Simulation summary

According to DFT (PBE), trigonal La₂PoI₂ in P-3m1, No. 164 has a V/N of 43.7 Å3/atom.
At the HSE06 hybrid DFT level, rhombohedral Li₅MgZnN₃ in R3m, No. 160 shows a theoretical smallest direct band-gap energy E_g,dir of 2.44 eV.
At the r2SCAN meta-GGA level, Na3AgCoO4 in P1 shows a magnetic moment of 0.00 Bohr magnetons per atom.
According to r2SCAN meta-GGA, tetragonal GdPt₂Ge₂ in P4/nmm, No. 129 has a largest atomic magnetic moment of 7.10 μ_B, a magnetisation μ_0M of 0.00 T, an abs(P(E_F)) of 0.0 % and an E(lowest non-FM order) − E(FM) of -4 meV per magnetic atom.
At the r2SCAN meta-GGA level, hexagonal LuCo₅ in P6/mmm, No. 191 shows an enthalpy of formation of -0.10 eV/atom.
According to r2SCAN+U, orthorhombic Sr₃LaCo₂O₈ in Amm2, No. 38 has a crystal density of 5.92 g/cm³ and a signed distance to the hull of all other phases (positive above) of -12 meV/atom.
According to r2SCANh, monoclinic Lu₂MgTiO₆ in P2₁/c, No. 14 has a V/N of 10.9 Å3/atom.
According to HSE06 hybrid DFT, Sr2ScVO6 in Fm-3m has a theoretical E_gap of 2.67 eV.
At the r2SCAN+U+rVV10 level, rhombohedral LiMoO₂ in R-3m, No. 166 shows a V/N of 10.0 Å3/atom.
According to HSE06 hybrid DFT, O3-KCrO₂ has a V/N of 11.9 Å3/atom. Experiment gives KCrO2 (R-3m) a volume of 11.97 Å³/atom (diffraction).
According to r2SCAN+U, orthorhombic CrNbVO₆ in Cmmm, No. 65 has a largest atomic magnetic moment of 2.38 μ_B, a magnetisation μ_0M of 0.49 T and an E(lowest non-FM order) − E(FM) of 1 meV per magnetic atom.
According to HSE06 hybrid DFT, tetragonal Na₂Se in P4/nmm, No. 129 has a theoretical E_gap of 2.60 eV.
At the r2SCAN meta-GGA level, orthorhombic Dy₂Au₃Si₃ in Amm2, No. 38 shows a V/N of 19.1 Å3/atom.
At the r2SCAN meta-GGA level, tetragonal ScOs₂O₆ in P4₂/mnm, No. 136 shows a theoretical E_gap of 0.00 eV.
At the DFT (PBE) level, monoclinic LiBa(BF₄)F₂ in P2₁, No. 4 shows a V/N of 13.6 Å3/atom.
According to PBE linear response, Monte Carlo, cubic Fe₂IrSi in F-43m, No. 216 (transition: Curie) has a Curie temperature from linear response of 1055 K.
At the GW (G0W0 from HSE06) level, rhombohedral CsRbH₂ in R-3m, No. 166 (start: HSE06) shows a theoretical E_gap of 5.22 eV.
According to DFT (PBE), D011 NiAl₃ has a V/N of 14.7 Å3/atom.
According to r2SCAN meta-GGA, orthorhombic Li₅Ti₃O₈ in F222, No. 22 has a crystal density of 3.59 g/cm³, a signed distance to the hull of all other phases (positive above) of 3 meV/atom and a cohesive energy of the solid of 5.66 eV/atom.
According to DFT (PBE), tetragonal ThUCu₂Ga₆ in P4mm, No. 99 has an enthalpy of formation of -0.31 eV/atom.
At the DFT (PBE) level, cubic NbNiB in F-43m, No. 216 shows a crystal density of 7.35 g/cm³, a signed distance to the hull of all other phases (positive above) of 368 meV/atom, a cohesive energy of the solid of 6.22 eV/atom and a D(E_F) of 0.39 per eV per atom.
At the r2SCAN+U level, monoclinic Ni₉O₁₀ in C2/m, No. 12 shows a V/N of 9.5 Å3/atom.
According to PBEsol+U+V (U and V by linear response), monoclinic CoSeO₃·H₂O in P2₁, No. 4 (element: Co) has a PBEsol+U+V max. site moment of 2.62 μ_B.
At the r2SCAN meta-GGA level, tetragonal KNiCuP₂ in P4/nmm, No. 129 shows a compression modulus of 42 GPa.
According to r2SCAN+rVV10, MgCrN2 in Pna21 has a crystal density of 3.74 g/cm³, a cohesive energy of the solid of 4.64 eV/atom and a D(E_F) of 0.11 per eV per atom.
According to r2SCAN meta-GGA, monoclinic Pr₂CoAlO₆ in C2/m, No. 12 (no spin) has a V/N of 10.8 Å3/atom.
According to r2SCAN meta-GGA, Chevrel-phase LaMo₆S₈ has an enthalpy of formation of -1.12 eV/atom.
According to DFT (PBE), tetragonal CsMn₂Sb₂ in I4/mmm, No. 139 has a V/N of 30.6 Å3/atom.
According to r2SCAN meta-GGA, monoclinic Rb₂Mn₃O₄ in C2/c, No. 15 has a valence-band-edge weight projected onto oxygen p orbitals of 39 %.
At the r2SCAN+U level, trigonal ZnMn₃O₄ in P3m1, No. 156 shows a magnetic moment of 0.00 Bohr magnetons per atom.
At the DFT (PBE) level, LiCo5 in C2/m shows a largest atomic magnetic moment of 1.80 μ_B, a magnetisation μ_0M of 1.49 T, an abs(P(E_F)) of 70 % and an E(lowest non-FM order) − E(FM) of 132 meV per magnetic atom.
According to r2SCAN+U+rVV10, tetragonal CaCrCl₄ in I4/mcm, No. 140 has a magnetic moment of 0.00 Bohr magnetons per atom.